Simulation summary

Lu4SiGeS2 (Cmmm) was studied in DFT (PBEsol), where its average volume per atom equals 21 A^3/atom.
Within HISS, Zr3Pd4In2 (P-3m1) is found to have an average volume per atom of 18 A^3/atom.
Within DFT (r2SCAN), tetragonal Ce2Ir3PdSi4 (P-4m2, #115) (at 5 GPa) (remark: doubtful) is found to have an average volume per atom of 17 A^3/atom.
Within DFT (PBEsol), rhombohedral Rh4BiP3S4 (R3, #146) (P1 order with 50% unlike pairs) is found to have an average volume per atom of 16 A^3/atom.
rhombohedral Mg4Pt2Ag (R-3m, #166) (-0.8% biaxial strain in the (0001) plane) was studied in PET-OMat-S (machine-learned potential), where its average volume per atom equals 18 A^3/atom.
Within rigid-ion Morse (force field), orthorhombic ordered Sn0.75Ge0.25O2 (Pmmm, #47) (+1% biaxial strain in the (010) plane) is found to have an average volume per atom of 11 A^3/atom.
Hf4Si2CP (P-3m1) was studied in optB88-vdW, where its average volume per atom equals 17 A^3/atom.
Within DFT (PBEsol), cubic Mn3Sn (Fm-3m, #225) (-1.5% uniaxial strain along [001]) (remark: not the ground state) is found to have an average volume per atom of 14 A^3/atom. Experimentally, unstrained Mn3Sn (P63/mmc) has a volume of 15.77 Å³/atom (diffraction).
Within HSE12+SOC, monoclinic Ta5V3N6 (C2/m, #12) is found to have an average volume per atom of 11 A^3/atom.
hexagonal LuNi5 (P6/mmm, #191) was studied in DFT (PBEsol), where its average volume per atom equals 13 A^3/atom. In experiments on LuNi5 (P6/mmm), the volume is 13.39 Å³/atom (diffraction).
Within PET-OMat-S (machine-learned potential), orthorhombic Ti3VO8 (C222, #21) (-2.25% biaxial strain in the (100) plane) is found to have an average volume per atom of 11 A^3/atom.
Within DFT (r2SCAN), monoclinic Zn3Se2S (Pm, #6) is found to have an average volume per atom of 22 A^3/atom.